Simulation summary

[DFT (LDA)] TiTa₂CrN₄ (space group R3m, No. 160): DOS within ~0.2 eV of E_F = 0.453 states/eV per atom, spin polarization near the Fermi level = 2.01 %, largest on-site spin moment = 1.972 μB
[OFR2] BaPdRuGe₂ (space group I4̄m2, No. 119): DOS within ~0.2 eV of E_F = 0.312 states/eV per atom
[rev-vdW-DF2] Ni2CuSn (space group Fm-3m), +3% uniaxial strain along [110]: DOS within ~0.2 eV of E_F = 0.557 states/eV per atom, average Fermi velocity = 5.930 10⁵ m/s
[DFT-PBEsol] Mo₃Rh (space group Pm3̄n, No. 223): DOS within ~0.2 eV of E_F = 1.317 states/eV per atom
[MS-B86bl] B2Al2NP3 (space group P3m1): DOS within ~0.2 eV of E_F = 0.049 states/eV per atom
[DFT-HSE06] Ni₃Pt₄Cu (space group P4/mmm, No. 123): DOS within ~0.2 eV of E_F = 0.337 states/eV per atom, spin polarization near the Fermi level = -29.89 %, largest on-site spin moment = 1.340 μB
[HISS] Nb₃Mo₃PbGe (space group R3, No. 146): DOS within ~0.2 eV of E_F = 0.318 states/eV per atom
[SCAN] TaRh₂Al₅ (space group I4/mmm, No. 139), at 6 GPa: DOS within ~0.2 eV of E_F = 0.150 states/eV per atom
[HSEsol] Ir₂Pt (space group P3̄m1, No. 164): DOS within ~0.2 eV of E_F = 0.813 states/eV per atom, average Fermi velocity = 6.581 10⁵ m/s
[DFT-PBEsol] Sc₃CuZn₂CdSi₂ (space group Amm2, No. 38): DOS within ~0.2 eV of E_F = 0.304 states/eV per atom
[WC] Hf₃SnC₄ (space group Pm, No. 6), on the lattice of Ge3SnC4: DOS within ~0.2 eV of E_F = 0.529 states/eV per atom
[DFT-HSE06] MgScGa₆ (space group P4/mmm, No. 123): DOS within ~0.2 eV of E_F = 0.379 states/eV per atom
[DFT-PBEsol] CaMn2P2 (space group I4/mmm): DOS within ~0.2 eV of E_F = 0.718 states/eV per atom, spin polarization near the Fermi level = -39.18 %, largest on-site spin moment = 1.063 μB, E_MCA (positive: easy axis, negative: easy plane) = 0.050 meV atom⁻¹, uniaxial magnetocrystalline anisotropy constant K_u (positive for easy axis) = 0.555 MJ/m³, orbital moment m_orb of the most strongly magnetic element = 0.011 μB; vs experiment: CaMn2P2 (P-3m1): ordered moment = 4.2 μB (for Mn, give or take 0.5, at a low temperature, by neutron diffraction, on a single crystal)
[revTPSS] Sc2InAuSe4 (space group P2/m): DOS within ~0.2 eV of E_F = 0.094 states/eV per atom
[TASK] Co2PtNi3 (space group P3m1), -3.6% biaxial strain in the (0001) plane, other dimensions held: DOS within ~0.2 eV of E_F = 0.952 states/eV per atom, spin polarization near the Fermi level = -75.00 %, largest on-site spin moment = 1.949 μB
[DFT-PBEsol] RhCu₇ (space group Fm3̄m, No. 225): DOS within ~0.2 eV of E_F = 0.460 states/eV per atom, VRH shear modulus G = 57.51 GPa, polycrystalline Young's modulus (Hill) = 155.9 GPa, elastic stiffness constant C11 = 217.7 GPa, elastic stiffness constant C12 = 160.0 GPa, elastic stiffness constant C44 = 90.99 GPa